DFT results

| formula | symmetry | system | method | remark | result | measured |
|---|---|---|---|---|---|---|
| tetragonal HfO2 | - | -3.6% biaxial strain in the (001) plane, other dimensions held | GW (G0W0@LDA) | - | calculated bandgap 6.33 eV | HfO2 (phase not stated): band gap 5.6 eV (approximate, gate dielectric) |
| Sr2OF2 | Cmmm | - | PBEsol | - | electron band mass 0.54 m_e | - |
| Nb3 S4 Se4 Ta1 | P3m1, no. 156 | - | PBE+D3(BJ) | - | atomic volume 20.0 A^3/atom | - |
| GaAl3O6 | R3 | +6.75% shear strain between [1-100] and [11-20] | HSE06 | - | calculated lowest direct bandgap 6.253 eV | GaAl3O6 (alloy, R-3c): band gap 7.88 eV (film, XPS energy-loss onset) |
| Pb1 S1 Se1 Zn1 | P3m1, no. 156 | +1.5% uniaxial strain along [0001] | rev-vdW-DF2 | - | cell length a 3.927 Å; c 7.431 Å; mass per unit volume 6.418 g/cm3; mean NN distance 2.599 Å; shortest Se nearest-neighbour distance 2.836 Å; d_max from Se to its first coordination shell 3.212 Å | - |
| Ca1 Cu3 O12 Ti4 | Im-3, no. 204 | - | PET-OMat-S (machine-learned potential) | - | atomic volume 10.4 A^3/atom | volume 10.15 Å³/atom (diffraction) |
| Mg1 O2 Zn1 | P3m1, no. 156 | P3m1 order with 17% unlike pairs | PBEsol | - | formation energy per atom -2.08 eV per atom | - |
| Li1 P1 Sr1 | P-62m, no. 189 | on the lattice of LiBaP | r2SCAN+rVV10 | - | calculated bandgap 1.82 eV | - |
| Ge3 Si1 | R3m, no. 160 | - | PBE | - | formation energy per atom 0.02 eV per atom | - |
| Ca1 F6 Pt1 | R-3, no. 148 | - | PW91 | - | atomic volume 16.2 A^3/atom | volume 14.64 Å³/atom (diffraction) |
| rhombohedral GaF3 | - | - | PBEsol | - | atomic volume 11.8 A^3/atom | volume 11.77 Å³/atom (293 K, diffraction) |
| SnGe2O3 | I4/mmm | - | r2SCAN | doubtful: it includes the strain energy of another functional's geometry | formation energy per atom -0.82 eV per atom | - |
| Ge6 Si5 Sn1 | C2, no. 5 | +2% uniaxial strain along [010] | PBEsol | - | cell length a 12.54 Å; length of lattice vector b 5.756 Å; c 7.938 Å; mass per unit volume 4.246 g/cm3; mean NN distance 2.426 Å; shortest Sn nearest-neighbour distance 2.596 Å | - |
| Li1 Rh1 | P-6m2, no. 187 | -3% biaxial strain in the (0001) plane | PBEsol | - | lowest zone-center optical phonon frequency (negative if imaginary) 178.4 cm^-1 | - |
| Ga1 In3 N4 | Pm, no. 6 | +2% uniaxial strain along [010] | MACE-MPA-0 (machine-learned potential) | - | atomic volume 15.1 A^3/atom | - |
| Ag1 Al2 Cu2 | R3m, no. 160 | - | SevenNet-l3i5 (machine-learned potential) | - | lowest zone-center optical phonon frequency (negative if imaginary) 56.18 cm^-1 | - |
| Os1 Se2 | Pa-3, no. 205 | - | BLYP | - | atomic volume 19.8 A^3/atom | volume 17.52 Å³/atom (diffraction) |
| O8 Ti3 V1 | C2/m, no. 12 | - | SevenNet-0 (machine-learned potential) | - | bulk modulus K 199 GPa | - |
| Cu4 Nb1 Ti1 | Amm2, no. 38 | +0.5% biaxial strain in the (001) plane | PET-OMat-S (machine-learned potential) | - | atomic volume 13.8 A^3/atom | - |
| wurtzite GaN | P6_3mc, no. 186 | - | PBE | - | cell length a 3.217 Å; c 5.242 Å; mass per unit volume 5.918 g/cm3; mean NN distance 1.967 Å; shortest Ga nearest-neighbour distance 1.967 Å; d_max from Ga to its first coordination shell 1.975 Å | a = 3.19, c = 5.189 Å (wurtzite, 298 K), density 6.15 g/cm³ (wurtzite, 300 K) |
| La1 Nb2 O8 Y1 | I-4, no. 82 | - | AM05 | - | atomic volume 13.1 A^3/atom | - |
| Al1 Bi1 O6 Sc2 | R3, no. 146 | - | SevenNet-0 (machine-learned potential) | - | modulus of rigidity (Hill average) 60.87 GPa; isotropic Young's modulus in the Voigt–Reuss–Hill (VRH) scheme 161.1 GPa; c11 254.6 GPa; c12 127.4 GPa; c13 104.1 GPa; c33 204.7 GPa | - |
| O6 Sc1 Sr2 V1 | P2_1/c, no. 14 | - | PBE+U | - | maximum local spin moment 0.000 Bohr magnetons | - |
| Hf1 N2 Ti1 | C2, no. 5 | +2.4% biaxial strain in the (001) plane, other dimensions held | PBEsol | doubtful | total energy per atom referenced to zero strain 23.13 meV atom⁻¹ | - |
| Bi1 Sb1 Te3 | Cm, no. 8 | - | LDA | doubtful | density of states within about 0.2 eV of the Fermi energy 0.053 states/eV per atom | - |
| Ge1 O4 Si1 | Cmmm, no. 65 | -1.5% biaxial strain in the (001) plane | rigid-ion Morse (force field) | without LO-TO splitting | ω_max(Γ) 1031 cm^-1 | - |
| Ge3Si5 | Amm2 | -1% biaxial strain in the (100) plane | PBE | - | harmonic mean of the directional hole effective masses 0.172 m_e; total energy per atom referenced to zero strain 2.474 meV atom⁻¹; mean in-plane stress σ∥ (positive = tensile) -1.854 GPa | - |
| Cd1 Mg1 Te2 | P-4m2, no. 115 | - | r2SCAN+rVV10 | - | calculated bandgap 2.01 eV | - |
| TaCoCu | Cmcm | +3% shear strain between [001] and [010] | PBEsol | - | calculated bandgap 0.00 eV | - |
| Li1 Na1 Nb2 S6 | R32, no. 155 | - | MACE-MPA-0 (machine-learned potential) | - | atomic volume 20.8 A^3/atom | - |
| Ag1 Br2 K1 | P-3m1, no. 164 | - | PET-MAD-S 1.6 (machine-learned potential) | - | c44 9.23 GPa | - |
| FeCo2Pd | Pmmm | - | r2SCAN | - | net magnetization 1.72 μ_B/atom | - |